{"formula": "rutile tungsten(IV) oxide", "sg": "#136", "xc": "LDA", "remark": "doubtful: it includes the strain energy of another functional's geometry", "energy relative to the R3m phase [meV/atom]": 5.51}
{"formula": "TiCoNi2Ge2", "sg": "P4mm", "xc": "WC", "N(E) within ~0.2 eV of EF [states/eV per atom]": 1.170, "spin polarization ratio near the Fermi energy [%]": -22.30, "highest spin moment of any atom [μB]": 0.863}
{"formula": "Sc4CoRh5Sn4", "sg": "Pm", "xc": "HSE06", "calculated bandgap [eV]": 0.00}
{"formula": "intermetallic Au₃Cu", "sg": "#59", "xc": "MACE-MPA-0 (machine-learned potential)", "incompressibility [GPa]": 137}
{"formula": "intermetallic Ag₇Ga₂", "sg": "#164", "xc": "PET-OMat-S (machine-learned potential)", "minimum optical phonon frequency ω_min at the Γ point (imaginary modes negative) [cm-1]": 29.94}
{"formula": "Sb4SeS", "sg": "P-3m1", "xc": "LDA", "N(E) within ~0.4 eV of EF [states/eV per atom]": 0.499}
{"formula": "In3Ga2N2Sb3", "sg": "C2", "xc": "PBEsol", "calculated bandgap [eV]": 0.00}
{"formula": "ScPb2TaO6", "sg": "P4/mmm", "case": "at 16 GPa", "xc": "revTPSS", "remark": "doubtful", "hole effective mass mh* harmonically averaged over directions [m_0]": 0.422}
{"formula": "Ba₃SrNi₄O₈ (barium strontium nickel oxide)", "sg": "#44", "case": "-1% axial strain in the [001] direction", "xc": "r2SCAN", "longest O–neighbour distance in the first coordination sphere [Å]": 1.887, "⟨ε⊥⟩ [%]": 0.337}
{"formula": "Bi2Ir2O7", "sg": "Fd-3m", "xc": "WC", "N(E) within ~0.4 eV of EF [states/eV per atom]": 0.338}
{"formula": "B19 MoIr", "sg": "Pmma", "xc": "r2SCAN", "V/N [Å³ per atom]": 14.8, "lab value": "volume = 14.64 Å³/atom (diffraction)"}
{"formula": "CaBi₂O₆ (calcium bismuth oxide)", "sg": "#162", "case": "under biaxial strain of -1% in the (101̄0) plane", "xc": "TM", "hole effective mass mh* harmonically averaged over directions [m_0]": 3.645}
{"formula": "BaCu₂FeS₄ (barium copper iron sulfide)", "sg": "#121", "xc": "SevenNet-0 (machine-learned potential)", "remark": "without LO-TO splitting", "highest phonon wavenumber at q = 0 (without LO–TO splitting) [cm-1]": 319}
{"formula": "BaSrCo4O8", "sg": "P-3", "case": "+3% uniaxial strain along [0001]", "xc": "BLYP", "highest spin moment of any atom [μB]": 2.131}
{"formula": "Sc₂Mn₂CSi₂", "sg": "#12", "case": "ferromagnetic configuration", "xc": "rMS-RPBEl", "N(E) within ~0.2 eV of EF [states/eV per atom]": 0.520, "spin polarization ratio near the Fermi energy [%]": 20.70, "highest spin moment of any atom [μB]": 1.361}
{"formula": "In₂Al₄As₃P₃", "sg": "#156", "xc": "HSE06", "calculated smallest valence-to-conduction band gap at the same k-point [eV]": 1.873, "hole effective mass mh* harmonically averaged over directions [m_0]": 0.296}